Task: estimate the GGA-PBEsol result for a Cl atom occupying a Se lattice site (ClSe) in a sheet of platinum diselenide (PtSe<sub>2</sub>) (1/24 substitution).
Answer: cell parameter a 3.699 Å, geometric thickness (center to center of the outermost atoms) 2.652 Å, doped-site bond distance d<sub>avg</sub>, averaged over the 3 nearest neighbours 2.544 Å and per-atom area change ΔA/A<sub>0</sub> -0.093 %

Q: What does GGA-PBEsol give for an Al atom occupying a Si lattice site (AlSi) (site 4 of 4) in SnSi<sub>4</sub>C<sub>3</sub>Ge<sub>2</sub> [Cm, No. 8] (1/12 substitution)?
A: The cell parameter a is 5.934 Å, the length of lattice vector b is 3.426 Å, the c lattice constant is 15.03 Å, the average nearest-neighbor distance at the doped site is 1.959 Å and the ΔV<sub>atom</sub>/V<sub>atom</sub> is -0.149 %.

Q: What does GGA-PBEsol give for PdTiSi<sub>2</sub> [P2<sub>1</sub>/m, No. 11]?
A: The cell parameter a is 4.869 Å, the length of lattice vector b is 3.522 Å, the c lattice constant is 6.860 Å, the ρ is 5.952 g/cm^3, the average distance from each atom to its closest neighbor is 2.420 Å and the conventional-cell β is 93.32 °.

Task: estimate the DFT-LDA result for CdO [Fm-3m].
Answer: cell parameter a 4.656 Å, ρ 8.449 g/cm^3, average distance from each atom to its closest neighbor 2.328 Å and minimum nearest-neighbour distance 2.328 Å
When it is measured, a = 4.695 Å (cubic) and the density is 8.15 g/cm³ (293 K, crystalline).

Task: estimate the GGA-PBE result for Nb<sub>4</sub>C<sub>2</sub>PS [P-6m2, No. 187] (ε<sub>biaxial</sub> = +2.4%, strain plane (0001)).
Answer: cell parameter a 3.382 Å and c lattice constant 11.39 Å

Task: estimate the GGA-PBEsol result for a Cl atom occupying a S lattice site (ClS) in InNaS<sub>2</sub> [R-3m, No. 166] (1/14 substitution).
Answer: cell parameter a 3.822 Å, c lattice constant 19.91 Å, doped-site bond distance d<sub>avg</sub>, averaged over the 6 nearest neighbours 2.865 Å and ΔV<sub>atom</sub>/V<sub>atom</sub> 1.242 %

Q: What does GGA-PBE give for NiFeB<sub>2</sub> [Pmn2<sub>1</sub>, No. 31]?
A: The cell parameter a is 3.074 Å, the length of lattice vector b is 5.197 Å, the c lattice constant is 3.960 Å, the ρ is 7.149 g/cm^3, the average distance from each atom to its closest neighbor is 1.966 Å and the minimum nearest-neighbour distance is 1.845 Å.

Q: What does PBE+D3(BJ) give for AlBNSb [P-6m2, No. 187]?
A: The cell parameter a is 3.477 Å, the c lattice constant is 6.752 Å, the ρ is 4.077 g/cm^3, the average distance from each atom to its closest neighbor is 2.007 Å and the mean nearest-neighbour (NN) distance of antimony for a coordination number of 3 is 2.007 Å.

Q: What does GGA-PBE give for a Ni atom occupying a Co lattice site (NiCo) in cobalt carbonate (CoCO<sub>3</sub>) [R-3c, No. 167] (1/8 substitution)?
A: The cell parameter a is 4.681 Å, the c lattice constant is 15.00 Å, the doped-site bond distance d<sub>avg</sub>, averaged over the 6 nearest neighbours is 2.101 Å and the ΔV<sub>atom</sub>/V<sub>atom</sub> is -0.425 %.

Q: What does GGA-PBEsol give for a Mg atom occupying a Cu lattice site (MgCu) (site 1 of 2) in GaInCu<sub>2</sub>Se<sub>4</sub> [I-4, No. 82] (1/8 substitution)?
A: The cell parameter a is 5.713 Å, the c lattice constant is 11.43 Å, the doped-site bond distance d<sub>avg</sub>, averaged over the 4 nearest neighbours is 2.570 Å and the ΔV<sub>atom</sub>/V<sub>atom</sub> is 2.695 %.

Task: estimate the GGA-PBEsol result for Ga<sub>4</sub>As<sub>3</sub>Sb [Amm2, No. 38].
Answer: cell parameter a 4.102 Å, length of lattice vector b 8.211 Å and c lattice constant 11.60 Å

Task: estimate the r²SCAN result for an In atom occupying a Ga lattice site (InGa) (site 3 of 5) in Ga<sub>5</sub>PAs<sub>4</sub> [Cm, No. 8] (1/15 substitution).
Answer: cell parameter a 13.25 Å, length of lattice vector b 3.996 Å, c lattice constant 9.791 Å, doped-site bond distance d<sub>avg</sub>, averaged over the 4 nearest neighbours 2.593 Å and ΔV<sub>atom</sub>/V<sub>atom</sub> 1.552 %

Q: What does r²SCAN give for wolframite indium tantalate [P2/c, No. 13]?
A: The cell parameter a is 4.848 Å, the length of lattice vector b is 5.811 Å, the c lattice constant is 5.179 Å, the ρ is 8.190 g/cm^3, the average distance from each atom to its closest neighbor is 1.967 Å and the conventional-cell β is 91.30 °.
In the lab, it shows a = 4.826, b = 5.775, c = 5.155 Å (wolframite, powder XRD, on the paper's own axes).

Q: What does r²SCAN give for N substituting for S in rock-salt ScS [Fm-3m] (1 in 16)?
A: The cell parameter a is 5.185 Å, the doped-site bond distance d<sub>avg</sub>, averaged over the 6 nearest neighbours is 2.311 Å and the ΔV<sub>atom</sub>/V<sub>atom</sub> is -1.878 %.

Q: What does GGA-PBE give for NiPd [R-3m, No. 166]?
A: The cell parameter a is 2.691 Å, the c lattice constant is 25.55 Å, the ρ is 10.27 g/cm^3, the average distance from each atom to its closest neighbor is 2.537 Å and the minimum nearest-neighbour distance is 2.440 Å.

Task: estimate the GGA-PBE result for H substituting for F in CrF3 [R-3c] (1 in 24).
Answer: cell parameter a 5.037 Å, c lattice constant 13.32 Å, doped-site bond distance d<sub>avg</sub>, averaged over the 2 nearest neighbours 1.802 Å and ΔV<sub>atom</sub>/V<sub>atom</sub> -0.700 %

Q: What does GGA-PBEsol give for a Si atom occupying a N lattice site (SiN) (next to 3 Al and 3 Sc) in AlSc<sub>2</sub>N<sub>3</sub> [P-3m1, No. 164] (dopant: Si, 16.7%)?
A: The cell parameter a is 3.081 Å, the c lattice constant is 8.313 Å, the doped-site bond distance d<sub>avg</sub>, averaged over the 6 nearest neighbours is 2.768 Å and the ΔV<sub>atom</sub>/V<sub>atom</sub> is 11.25 %.

Q: What does GGA-PBE give for Cd<sub>2</sub>Be<sub>2</sub>Se<sub>3</sub>Te [Pmm2, No. 25]?
A: The cell parameter a is 4.008 Å, the length of lattice vector b is 8.114 Å, the c lattice constant is 6.001 Å, the ρ is 5.167 g/cm^3, the average distance from each atom to its closest neighbor is 2.410 Å and the mean nearest-neighbour (NN) distance of cadmium for a coordination number of 4 is 2.696 Å.

Task: estimate the GGA-PBEsol result for a Zr atom occupying a Sn lattice site (ZrSn) in SnSiO<sub>4</sub> [Cmmm, No. 65] (+2% (001) epitaxial strain ({001} in tetragonal indexing), dopant fraction 1/4).
Answer: cell parameter a 6.400 Å, length of lattice vector b 6.564 Å, c lattice constant 2.923 Å, doped-site bond distance d<sub>avg</sub>, averaged over the 6 nearest neighbours 2.069 Å and ΔV<sub>atom</sub>/V<sub>atom</sub> 0.122 %

Q: What does GGA-PBEsol give for Ga substituting for Si in Pt2GeSi [P21/m] (1 in 8)?
A: The cell parameter a is 5.647 Å, the length of lattice vector b is 3.653 Å, the c lattice constant is 6.041 Å, the doped-site bond distance d<sub>avg</sub>, averaged over the 8 nearest neighbours is 2.665 Å and the ΔV<sub>atom</sub>/V<sub>atom</sub> is 0.144 %.

Task: estimate the GGA-PBE result for Al<sub>3</sub>GaN<sub>4</sub> [R-3m, No. 166].
Answer: cell parameter a 2.914 Å, c lattice constant 28.58 Å, ρ 4.900 g/cm^3, average distance from each atom to its closest neighbor 2.051 Å and minimum nearest-neighbour distance 2.038 Å

Task: estimate the r²SCAN+D3(BJ) result for a N atom occupying a S lattice site (NS) (site 4 of 6) in MoWTaS<sub>6</sub> [P3m1, No. 156] (1/24 substitution).
Answer: cell parameter a 3.212 Å, c lattice constant 18.27 Å, doped-site bond distance d<sub>avg</sub>, averaged over the 3 nearest neighbours 2.009 Å and ΔV<sub>atom</sub>/V<sub>atom</sub> -0.925 %

Q: What does r²SCAN+D3(BJ) give for a Bi atom occupying a S lattice site (BiS) (3-fold site) in antimony trisulfide (Sb<sub>2</sub>S<sub>3</sub>) [C2/m, No. 12] (1/18 substitution) (remark: doubtful)?
A: The cell parameter a is 14.19 Å and the ΔV<sub>atom</sub>/V<sub>atom</sub> is -0.829 %.

Task: estimate the GGA-PBE result for a Si atom occupying a Ga lattice site (SiGa) (next to 4 Bi) in Ga<sub>5</sub>P<sub>2</sub>Bi<sub>3</sub> [Imm2, No. 44] (dopant: Si, 10%).
Answer: cell parameter a 4.298 Å, length of lattice vector b 21.63 Å, c lattice constant 6.012 Å, doped-site bond distance d<sub>avg</sub>, averaged over the 4 nearest neighbours 2.706 Å and ΔV<sub>atom</sub>/V<sub>atom</sub> 0.529 %

Task: estimate the GGA-PBE result for Bi substituting for Sn in SnSiGe2 [R3m] (14.3% Bi).
Answer: cell parameter a 4.192 Å, c lattice constant 20.73 Å, doped-site bond distance d<sub>avg</sub>, averaged over the 4 nearest neighbours 2.759 Å and ΔV<sub>atom</sub>/V<sub>atom</sub> 1.883 %

Q: What does r²SCAN give for NbTa<sub>3</sub>O<sub>10</sub> [Pm, No. 6] (remark: doubtful)?
A: The cell parameter a is 5.599 Å.

Q: What does GGA-PBE give for Zn substituting for Co in CoCuGa3 [P3m1] (1 in 6)?
A: The cell parameter a is 4.158 Å, the c lattice constant is 4.974 Å, the doped-site bond distance d<sub>avg</sub>, averaged over the 11 nearest neighbours is 2.657 Å and the ΔV<sub>atom</sub>/V<sub>atom</sub> is 2.133 %.

Task: estimate the GGA-PBE result for R8 silicon.
Answer: cell parameter a 9.459 Å, c lattice constant 5.664 Å, ρ 2.550 g/cm^3, average distance from each atom to its closest neighbor 2.368 Å and closest contact distance among atoms other than hydrogen 2.363 Å
In the lab, Si (phase not stated) shows a density of 2.33 g/cm³ (p+ diffused layer).

Task: estimate the GGA-PBEsol result for a Co atom occupying a Ni lattice site (CoNi) in Ni<sub>3</sub>Sc [Pm-3m, No. 221] (dopant: Co, 8.33%).
Answer: cell parameter a 3.654 Å, doped-site bond distance d<sub>avg</sub>, averaged over the 12 nearest neighbours 2.582 Å and ΔV<sub>atom</sub>/V<sub>atom</sub> -0.019 %

Q: What does GGA-PBEsol give for a S atom occupying a N lattice site (SN) (site 6 of 6) in Al<sub>3</sub>Ga<sub>2</sub>InN<sub>6</sub> [P3m1, No. 156] (1/18 substitution)?
A: The cell parameter a is 3.229 Å, the c lattice constant is 16.04 Å, the doped-site bond distance d<sub>avg</sub>, averaged over the 3 nearest neighbours is 2.291 Å and the ΔV<sub>atom</sub>/V<sub>atom</sub> is 4.437 %.

Q: What does GGA-PBE give for Pb substituting for Ga in Cu2InGaO4 [P-3m1] (1 in 4)?
A: The cell parameter a is 3.280 Å, the c lattice constant is 11.66 Å, the doped-site bond distance d<sub>avg</sub>, averaged over the 6 nearest neighbours is 2.341 Å and the ΔV<sub>atom</sub>/V<sub>atom</sub> is 5.649 %.

Task: estimate the GGA-PBEsol result for MoHfO<sub>5</sub> [Pmn2<sub>1</sub>, No. 31].
Answer: cell parameter a 3.829 Å, length of lattice vector b 3.931 Å, c lattice constant 13.15 Å, ρ 5.947 g/cm^3, average distance from each atom to its closest neighbor 1.878 Å and minimum nearest-neighbour distance 1.725 Å